Within HSE06, a neutral Cu interstitial in chromium pentafluoride (space group C2/c, no. 15) (36-atom supercell) (remark: doubtful) is found to have a calculated maximum bandgap in the neighbourhood of the Fermi energy of 0.485 eV.

A neutral Si-on-Ge antisite defect in Si5CGe4 (space group I-4, no. 82) (40-atom supercell) was studied in GW (G0W0@HSE06), where its calculated maximum bandgap in the neighbourhood of the Fermi energy equals 1.222 eV and its calculated E_LUMO − E_HOMO equals 1.222 eV.

Measurements on Zr3N4 (I-43d) find a band gap of 1.6 eV (cubic Th3P4 type, direct; spectroscopy combined with theory, soft X-ray spectroscopy). Th3P4-type zirconium(IV) nitride was studied in HSE06, where its calculated maximum bandgap in the neighbourhood of the Fermi energy equals 1.600 eV and its calculated E_LUMO − E_HOMO equals 1.600 eV.

Rb3OI (space group P63/mmc) was studied in SOGGA11, where its calculated maximum bandgap in the neighbourhood of the Fermi energy equals 0.759 eV and its calculated E_LUMO − E_HOMO equals 0.759 eV.

Within HSE06, Zn7S4Se3 (space group R3m) is found to have a calculated maximum bandgap in the neighbourhood of the Fermi energy of 2.554 eV and a calculated E_LUMO − E_HOMO of 2.554 eV.

A Ge-on-P substitution (site 2 of 2) in Ga5AlP2As4 (space group P3m1, no. 156) (1 in every 8 substituted) was studied in PBEsol, where its calculated maximum bandgap in the neighbourhood of the Fermi energy equals 0.663 eV and its calculated E_LUMO − E_HOMO equals 0.000 eV.

In experiments on Ba2BiTaO6 (R-3), the band gap is 3.2 eV (film, 40 nm, optical absorption). A W-on-Ta substitution in rhombohedral Ba2BiTaO6 (1 in every 4 substituted) was studied in PBEsol, where its calculated maximum bandgap in the neighbourhood of the Fermi energy equals 1.932 eV and its calculated E_LUMO − E_HOMO equals 0.000 eV.

Within HSE06, an Al-on-Mn substitution in RaMn2O3 (space group C2/m, no. 12) (1 in every 12 substituted) (remark: doubtful: the moment doesn't fit the electron count, so bands are partly filled on this k-mesh) is found to have a calculated maximum bandgap in the neighbourhood of the Fermi energy of 2.386 eV, a calculated E_LUMO − E_HOMO of 0.000 eV, a total spin magnetic moment of the cell of 4.512 μ_B and a highest spin moment of any atom of 4.483 μ_B.

Within PBEsol, a neutral Zn vacancy (site 2 of 4) in MgCdZn4S6 (space group P3m1) (36-atom cell) (remark: doubtful: the moment doesn't fit the electron count, so bands are partly filled on this k-mesh) is found to have a calculated maximum bandgap in the neighbourhood of the Fermi energy of 1.564 eV and a calculated E_LUMO − E_HOMO of 0.000 eV.

In experiments on undoped In2S3 (β, I41/amd), the band gap is 2.1 eV (indirect). Bi substituting for In in In2S3 (space group R-3c) (1 in 16) was studied in PBEsol, where its calculated maximum bandgap in the neighbourhood of the Fermi energy equals 0.619 eV and its calculated E_LUMO − E_HOMO equals 0.619 eV.

Within HSE06, Sc2CdSnO6 (space group R3) is found to have a calculated maximum bandgap in the neighbourhood of the Fermi energy of 4.318 eV and a calculated E_LUMO − E_HOMO of 4.318 eV.

A F-on-O substitution (6-fold site) in Na4NpO5 (space group I4/m, no. 87) (1 in every 15 substituted) was studied in HSE06 (remark: doubtful), where its calculated maximum bandgap in the neighbourhood of the Fermi energy equals 1.009 eV.

A Co-on-Ga substitution in Sr3Ga3Ge2NbO14 (space group P321, no. 150) (1 in every 6 substituted) was studied in r2SCAN0, where its calculated maximum bandgap in the neighbourhood of the Fermi energy equals 4.969 eV, its calculated E_LUMO − E_HOMO equals 4.969 eV, its total spin magnetic moment of the cell equals 4 μ_B and its highest spin moment of any atom equals 3.142 μ_B.

A P-on-S substitution (8-fold site) in Rb6HgS4 (space group P63mc, no. 186) (1 in every 16 substituted) was studied in HSE06 (remark: doubtful), where its calculated maximum bandgap in the neighbourhood of the Fermi energy equals 1.238 eV.

A neutral Au-on-As antisite defect in AuAsO3 (space group C2/m, no. 12) (30-atom supercell) was studied in HSE06, where its calculated maximum bandgap in the neighbourhood of the Fermi energy equals 0.526 eV and its calculated E_LUMO − E_HOMO equals 0.526 eV.

Within PBE0, a neutral Br vacancy (site 2 of 2) in K4HClBr2 (space group P2/m, no. 10) (32-atom supercell) is found to have a calculated maximum bandgap in the neighbourhood of the Fermi energy of 3.024 eV, a calculated E_LUMO − E_HOMO of 1.565 eV, a total spin magnetic moment of the cell of 1 μ_B and a highest spin moment of any atom of 0.008 μ_B.

LaNiO6At (space group P312) was studied in revPBE0, where its calculated maximum bandgap in the neighbourhood of the Fermi energy equals 2.015 eV and its calculated E_LUMO − E_HOMO equals 2.015 eV.

Experiment gives undoped Sr2YTaO6 (P21/c) a band gap of 4.7 eV (powder, diffuse reflectance). A Hf-on-Ta substitution in double perovskite strontium yttrium tantalate (1 in every 4 substituted) was studied in HSE06, where its calculated maximum bandgap in the neighbourhood of the Fermi energy equals 4.845 eV, its calculated E_LUMO − E_HOMO equals 0.483 eV, its total spin magnetic moment of the cell equals 1 μ_B and its highest spin moment of any atom equals 0.245 μ_B.

Sb substituting for Ge (site 1 of 2) in YGe2NbO8 (space group I-4m2) (1 in 6) was studied in HSE06 (remark: doubtful: the run may have ended in a false, metastable or unconverged electronic or spin state), where its calculated maximum bandgap in the neighbourhood of the Fermi energy equals 2.157 eV, its total spin magnetic moment of the cell equals 0.500 μ_B and its highest spin moment of any atom equals 0.169 μ_B.

Within HSE06+D3(BJ), a Zn-on-In substitution (site 2 of 6) in In6Se5S (space group P3m1, no. 156) (1 in every 18 substituted) is found to have a calculated maximum bandgap in the neighbourhood of the Fermi energy of 0.726 eV, a calculated E_LUMO − E_HOMO of 0.000 eV and a highest spin moment of any atom of 0.111 μ_B.

An As-on-Se substitution in GaPSe4 (space group P-42c, no. 112) (1 in every 32 substituted) was studied in rVV10, where its calculated maximum bandgap in the neighbourhood of the Fermi energy equals 0.694 eV and its calculated E_LUMO − E_HOMO equals 0.188 eV.

Within PBEsol, a neutral Zn vacancy (site 1 of 2) in Cd3Zn2SSe4 (space group Cm, no. 8) (30-atom supercell) (remark: doubtful: the moment doesn't fit the electron count, so bands are partly filled on this k-mesh) is found to have a calculated maximum bandgap in the neighbourhood of the Fermi energy of 0.629 eV and a calculated E_LUMO − E_HOMO of 0.000 eV.

A neutral Na vacancy (9-fold site) in hexagonal sodium phosphide (space group P63/mmc, no. 194) (24-atom supercell) was studied in BLYP, where its calculated maximum bandgap in the neighbourhood of the Fermi energy equals 0.441 eV and its calculated E_LUMO − E_HOMO equals 0.000 eV.

Ge3Si3N8 (space group Cc, no. 9) was studied in HSE06, where its calculated maximum bandgap in the neighbourhood of the Fermi energy equals 4.954 eV and its calculated E_LUMO − E_HOMO equals 4.954 eV.

Within B1WC, Mg2ZnO3 (space group Ama2) is found to have a calculated maximum bandgap in the neighbourhood of the Fermi energy of 3.507 eV and a calculated E_LUMO − E_HOMO of 3.507 eV.

A neutral Ga vacancy (site 3 of 3) in Ga3Al4P4As3 (space group R3m, no. 160) (42-atom supercell) was studied in AM05, where its calculated maximum bandgap in the neighbourhood of the Fermi energy equals 0.544 eV and its calculated E_LUMO − E_HOMO equals 0.000 eV.

Within DD-r2SCANH, Y2Sc4O9 (space group Cm) is found to have a calculated maximum bandgap in the neighbourhood of the Fermi energy of 6.223 eV and a calculated E_LUMO − E_HOMO of 6.223 eV.

In the lab, undoped ZnO (P63mc) shows a band gap of 3.4 eV (0 K). Within PBEsol+U, a Cr-on-Zn substitution in zinc oxide (1 in every 24 substituted) (remark: doubtful) is found to have a calculated maximum bandgap in the neighbourhood of the Fermi energy of 0.502 eV.

A Sb-on-P substitution in LaPS (space group Pnma, no. 62) (1 in every 8 substituted) was studied in HISS, where its calculated maximum bandgap in the neighbourhood of the Fermi energy equals 0.830 eV and its calculated E_LUMO − E_HOMO equals 0.830 eV.

Experimentally, undoped MgO (rock-salt, Fm-3m) has a band gap of 7.8 eV (approximate). A Ga-on-Mg substitution in magnesium oxide (doped with 3.7% gallium) was studied in HSE06, where its calculated maximum bandgap in the neighbourhood of the Fermi energy equals 4.412 eV and its calculated E_LUMO − E_HOMO equals 0.800 eV.

Within PBEsol, CdHg2Zn3Te6 (space group Pm, no. 6) is found to have a calculated maximum bandgap in the neighbourhood of the Fermi energy of 0.278 eV and a calculated E_LUMO − E_HOMO of 0.278 eV.

Within r2SCAN+rVV10, lacroixite (NaAlPO4F) is found to have a calculated maximum bandgap in the neighbourhood of the Fermi energy of 6.620 eV and a calculated E_LUMO − E_HOMO of 6.620 eV.